Calculations on Y2AlSi (Amm2) with r²SCAN yield a cell volume per atom of 23.5 Å³/atom.

With r²SCAN, we obtain for Sr2IrRhZn4 (Amm2) a density ρ of 7.130 g/cm3, an average nearest-neighbour interatomic distance of 2.682 angstrom, a lattice constant a of 7.368 angstrom, a b-axis length of 4.182 angstrom, a lattice parameter c of 11.06 angstrom and a mean distance between the Sr site and its first-shell neighbors of 3.470 angstrom.

With HSE12, we obtain for RbTlAg2Te2 (P-3m1) (P-3m1-ordered, unlike-pair fraction 25%) a calculated E_g of 1.39 eV.

Calculations on SnCl3F3Si (C2/m) with rVV10 (remark: doubtful) yield a hole effective mass (harmonic mean over directions) of 3.310 mₑ.

With PET-MAD-S 1.6 (machine-learned potential), we obtain for BaCdAg2Te2F2 (P4mm) (remark: without LO-TO splitting) a maximum zone-center phonon frequency (no LO-TO splitting) of 278 cm⁻¹.

With PET-MAD-S 1.6 (machine-learned potential), we obtain for Nb2MoO8 (Cmm2) (-1.2% uniaxial strain along [010]) an energy relative to the unstrained structure of 1.608 meV atom⁻¹ and a stress along the uniaxial loading direction (positive for tension) of -3.026 GPa.

Calculations on LaInS2 (R-3m) with HSE06 yield a cell volume per atom of 29.0 Å³/atom.

With PET-OMat-S (machine-learned potential), we obtain for aluminium arsenide (Pa-3) (in the unit cell of GaAs) a G_H of 36.40 GPa, a modulus of elasticity (Hill average) of 90.89 GPa, a single-crystal elastic constant C11 of 108.7 GPa, a single-crystal elastic constant C12 of 36.02 GPa, a single-crystal elastic constant C44 of 36.44 GPa and a ν_VRH of 0.249. When unstrained AlAs (F-43m) is measured, the shear modulus is 44 GPa, the Young's modulus is 116 GPa and the Poisson's ratio is 0.27.

Calculations on C10H18Br2N4S2Sn (P-1) with PET-MAD-S 1.6+D3(BJ) (machine-learned potential) yield a cell volume per atom of 11.3 Å³/atom. Experiment gives C10H18Br2N4S2Sn (P-1) a volume of 11.75 Å³/atom (293 K, diffraction).

With PET-OMat-S (machine-learned potential), we obtain for W2MnPtNi2 (P4mm) (-1.6% biaxial strain parallel to (100)) a cell volume per atom of 13.1 Å³/atom.

With GGA-PBEsol, we obtain for FeNi4 (I4/m) a G_H of 103.0 GPa, a modulus of elasticity (Hill average) of 267.8 GPa, a ν_VRH of 0.300, a polycrystalline longitudinal elastic wave velocity v_l of 6.280 km/s, a transverse sound velocity v_t of the polycrystalline aggregate of 3.355 km/s and a Debye temperature from elastic wave velocities of 508.7 K.

With HSE06, we obtain for Ga3AlAs3Sb (R3m) (+1.2% biaxial strain parallel to (0001)) an out-of-plane strain normal to (0001) of -0.523 %.